Calculated properties

Q: What does r²SCAN give for Bi₂Pd₂Ra (P4/nmm, no. 129)?
A: The formation energy is -0.63 eV/atom.

In experiments on ZrNCl (R-3m), the band gap is 2.5 eV.
Q: What does HSE06 with spin-orbit coupling give for ZrNCl (R-3m, no. 166)?
A: The calculated bandgap energy is 2.73 eV.

Q: What does r2SCAN+rVV10 give for CdAg₂TeI₂ (Pmn2₁, no. 31)?
A: The calculated direct band gap is 1.49 eV.

Q: What does isotropic Eliashberg theory in PBEsol give for Bi₄InLa₂ (P-4m2, no. 115)?
A: The superconducting critical temperature T_c from the isotropic Eliashberg equations is 0.0 K.